First-principles data

At the r²SCAN level, Mo4Mn3 (#191) shows a plasma frequency of 2.08 eV, a Fermi-surface rms average of vF of 2.06 ×10⁵ m/s, a λ × ρ0 of 26.8 ×10⁻¹⁶ Ω m², a min. plasma freq. of 1.78 eV, a plasma frequency along the direction where it is highest of 2.56 eV and a ρλ product along the best axis of 22.7 ×10⁻¹⁶ Ω m².
At the r²SCAN level, MnPt6Sn (P4/mmm) shows a plasma frequency of 4.46 eV, a Fermi-surface rms average of vF of 4.07 ×10⁵ m/s, a λ × ρ0 of 11.1 ×10⁻¹⁶ Ω m², a min. plasma freq. of 4.32 eV, a plasma frequency along the direction where it is highest of 4.53 eV and a ρλ product along the best axis of 11.0 ×10⁻¹⁶ Ω m².
According to r²SCAN, Sr2Pt3Ga5 (#72) has a plasma frequency of 3.22 eV, a Fermi-surface rms average of vF of 4.66 ×10⁵ m/s, a λ × ρ0 of 23.8 ×10⁻¹⁶ Ω m², a min. plasma freq. of 2.50 eV, a plasma frequency along the direction where it is highest of 3.75 eV and a ρλ product along the best axis of 18.1 ×10⁻¹⁶ Ω m².
According to r²SCAN, Nb2Mo4Al3C3 (#15) has a plasma frequency of 2.95 eV, a Fermi-surface rms average of vF of 2.63 ×10⁵ m/s, a λ × ρ0 of 16.6 ×10⁻¹⁶ Ω m², a min. plasma freq. of 2.08 eV, a plasma frequency along the direction where it is highest of 3.35 eV and a ρλ product along the best axis of 13.5 ×10⁻¹⁶ Ω m².
At the r²SCAN level, CrFeAs (F-43m) shows a plasma frequency of 3.78 eV, a Fermi-surface rms average of vF of 4.37 ×10⁵ m/s, a λ × ρ0 of 15.5 ×10⁻¹⁶ Ω m² and a spin polarization P of the electric current of 96 %. In experiments on CrFeAs (P-62m), the plasma energy is 0.879 eV (along c, 6 K, reflectance).
At the r²SCAN level, BaMg10Zn2 (Fmmm) shows a plasma frequency of 4.10 eV, a Fermi-surface rms average of vF of 6.21 ×10⁵ m/s, a λ × ρ0 of 20.1 ×10⁻¹⁶ Ω m², a min. plasma freq. of 3.39 eV, a plasma frequency along the direction where it is highest of 4.99 eV and a ρλ product along the best axis of 15.0 ×10⁻¹⁶ Ω m².
At the r²SCAN level, LaAg2Sn (#225) shows a plasma frequency of 5.27 eV, a Fermi-surface rms average of vF of 7.78 ×10⁵ m/s and a λ × ρ0 of 14.2 ×10⁻¹⁶ Ω m².
At the r²SCAN level, Zr5CuAl2 (Pbam) shows a plasma frequency of 2.16 eV, a Fermi-surface rms average of vF of 2.03 ×10⁵ m/s, a λ × ρ0 of 23.0 ×10⁻¹⁶ Ω m², a min. plasma freq. of 1.86 eV, a plasma frequency along the direction where it is highest of 2.42 eV and a ρλ product along the best axis of 19.0 ×10⁻¹⁶ Ω m².
According to r²SCAN, W2Ru5ZnB2 (#127) has a plasma frequency of 3.80 eV, a Fermi-surface rms average of vF of 4.54 ×10⁵ m/s, a λ × ρ0 of 16.3 ×10⁻¹⁶ Ω m², a min. plasma freq. of 1.74 eV, a plasma frequency along the direction where it is highest of 6.10 eV and a ρλ product along the best axis of 6.80 ×10⁻¹⁶ Ω m².
At the r²SCAN level, Mg2Ir2B (#71) shows a plasma frequency of 5.16 eV, a Fermi-surface rms average of vF of 8.22 ×10⁵ m/s, a λ × ρ0 of 15.6 ×10⁻¹⁶ Ω m², a min. plasma freq. of 4.22 eV, a plasma frequency along the direction where it is highest of 5.75 eV and a ρλ product along the best axis of 12.6 ×10⁻¹⁶ Ω m².
According to r²SCAN, Ba2NiC2 (P-3m1) has a plasma frequency of 3.25 eV, a Fermi-surface rms average of vF of 4.52 ×10⁵ m/s, a λ × ρ0 of 22.0 ×10⁻¹⁶ Ω m², a min. plasma freq. of 1.95 eV, a plasma frequency along the direction where it is highest of 4.92 eV and a ρλ product along the best axis of 10.2 ×10⁻¹⁶ Ω m².
According to r2SCAN+rVV10, AuMo6Te6 (C2) has a plasma frequency of 1.38 eV, a Fermi-surface rms average of vF of 2.30 ×10⁵ m/s, a λ × ρ0 of 66.5 ×10⁻¹⁶ Ω m², a min. plasma freq. of 0.96 eV, a plasma frequency along the direction where it is highest of 1.77 eV and a ρλ product along the best axis of 51.5 ×10⁻¹⁶ Ω m².